We ran GGA-PBE on YLF (LiYF4) and found that its bulk elastic modulus is 78 GPa. Measurements on LiYF4 (I41/a) find a bulk modulus of 81 GPa (Voigt average of ultrasonic elastic constants).